Calculated properties

According to PBEsol, Mg4SnGe [P4/mmm] has a calculated density of 3.406 g/cc, a mean NN distance of 2.812 angstrom, an a of 4.631 angstrom, a unit cell dimension c of 6.559 angstrom and a mean Sn-site bond distance (CN = 8) of 2.876 angstrom.
According to BLYP, ordered PbZr₀.₅Ti₀.₅O₃ [No. 87] has a volume of 13.9 Å^3/atom.
According to PET-OMAD-S (machine-learned potential), ordered CdS₀.₂₅Se₀.₅Te₀.₂₅ [No. 25] (-2% [010] uniaxial strain) has a ΔE vs. the undeformed cell of 1.570 meV per atom and a σ_uniaxial (tensile > 0) of -0.872 GPa.
At the HSE06@PBE level, AuBr [No. 138] (-2.25% axial strain along [100] at fixed cross-section) shows a theoretical direct gap Eg,dir of 2.312 eV.
At the PBE level, AlB2P2Sb [P3m1] shows an orientationally averaged effective hole mass (harmonic average) of 0.283 m_e, a G_Hill of 73.70 GPa, an isotropic Young's modulus in the Voigt–Reuss–Hill (VRH) scheme of 177.9 GPa, a C11 of 199.2 GPa and a C12 of 48.63 GPa.
At the CHGNet 0.3.0 (machine-learned potential) level, SiC [No. 194] (+1% [11-20] uniaxial strain) (remark: without LO-TO splitting) shows a maximum zone-center phonon frequency (no LO-TO splitting) of 665 cm⁻¹. As measured, unstrained SiC (3-layer polytype, F-43m) has a highest zone-centre phonon of 795 cm⁻¹ (Raman).
According to PBEsol, FeMoSi₂ [No. 4] (-1% equibiaxial strain in (001)) has a longest Mo–neighbour distance in the first coordination sphere of 2.925 angstrom and an ε⊥ (normal to the (001) plane) of 1.103 %.
According to MACE-MPA-0 (machine-learned potential), ordered Mg₀.₅Zn₀.₅SnO₃ [No. 146] has a B0 of 167 GPa.
At the PBE level, a sheet of ReSSe shows a mean NN distance of 2.442 angstrom.
According to LDA, ordered W₀.₅Mo₀.₅S₀.₂₅Se₁.₇₅ [No. 6] (+1.5% equibiaxial strain in (001)) (remark: doubtful) has an effective mass of electrons of 0.62 m_e.
According to PBEsol, Mg₃InAlO₆ [No. 160] has a volume of 11.5 Å^3/atom.
According to PBEsol, TaCrN₂ [No. 44] has a heat of formation of -1.01 eV/atom.
At the MACE-MPA-0 (machine-learned potential) level, ordered In₀.₅Al₀.₅P₀.₅As₀.₅ [No. 156] shows a volume of 24.8 Å^3/atom.
According to PBE, Al₃BiAs₂O₁₂ [No. 5] has a volume of 15.3 Å^3/atom.
According to MACE-MPA-0 (machine-learned potential), NbSnS3Se [P3m1] (remark: doubtful: it includes the strain energy of another functional's geometry) has a heat of formation of -0.58 eV/atom.
At the AM05 level, LaScB₂S₆ [No. 148] shows a theoretical direct gap Eg,dir of 1.955 eV.
At the MACE-MPA-0 (machine-learned potential) level, Mg₂Pt₃Zn [No. 166] shows a B0 of 126 GPa.
According to PBEsol, ordered BaZr₀.₅Ti₀.₅O₃ [No. 123] (+3% [001] uniaxial strain) (remark: doubtful) has an orientationally averaged effective hole mass (harmonic average) of 1.193 m_e.
At the HSE06 level, HfZr2TiO8 [C222] shows a theoretical direct gap Eg,dir of 4.577 eV.
According to PET-OMat-S (machine-learned potential), HfZr2SnO8 [Amm2] has a volume of 11.6 Å^3/atom.
At the PBEsol level, TiTaW₂Co₁₂ [No. 38] (+1.5% equibiaxial strain in (001)) (remark: doubtful) shows a ΔE vs. the undeformed cell of 8.770 meV per atom.
According to PBEsol, PdCoNi₂ [No. 216] has a net magnetization of 0.86 μ_B/atom.
According to PBEsol, VZrTiN₃ [No. 156] has a heat of formation of -1.61 eV/atom.
At the HSEsol level, Ba2HgFeS4 [P4/mmm] (+1% biaxial strain in the (110) plane) shows a maximum atom-resolved spin moment of 3.280 Bohr magnetons.
According to MACE-MPA-0 (machine-learned potential), VOS [No. 31] (remark: doubtful: it relaxed to a cell whose proportions differ from the given one's by over 8%; without LO-TO splitting) has a maximum zone-center phonon frequency (no LO-TO splitting) of 358 cm⁻¹.
According to r2SCAN, Zn₆SeSTe₄ [No. 21] has an a of 5.937 angstrom, a b of 17.65 angstrom, a unit cell dimension c of 5.937 angstrom, a calculated density of 5.411 g/cc and a mean NN distance of 2.519 angstrom.
At the GFN1-xTB (tight binding) level, HfGeSi₄N₈ [No. 82] (+1.5% [001] uniaxial strain) shows an effective mass of electrons of 1.14 m_e.
According to r2SCAN, MgCu2-type SrAl2 [Fd-3m] has a heat of formation of -0.29 eV/atom.
At the HSE06@PBE level, CdZnGa4O8 [F-43m] (-2.4% uniaxial strain along [110]) shows a theoretical E_gap of 3.54 eV.
At the CHGNet 0.3.0 (machine-learned potential) level, FeNbO4 [Cmmm] (+2% biaxial strain in the (001) plane) (remark: not the ground state) shows a ΔE vs. the undeformed cell of 7.643 meV per atom and a mean in-plane stress (negative in compression) of 5.209 GPa.
According to PBEsol, Cr₂Ni₃Zn [No. 123] (remark: doubtful) has a density of states within about 0.4 eV of the Fermi energy of 1.000 states/eV per atom and a maximum atom-resolved spin moment of 0.275 Bohr magnetons.
According to rev-vdW-DF2, WTaSe2Te2 [P-6m2] (+1.6% uniaxial strain along [1-100], other dimensions held) has a density of states within about 0.2 eV of the Fermi energy of 0.547 states/eV per atom, a ΔE vs. the undeformed cell of 2.360 meV per atom and a σ_uniaxial (tensile > 0) of 2.209 GPa.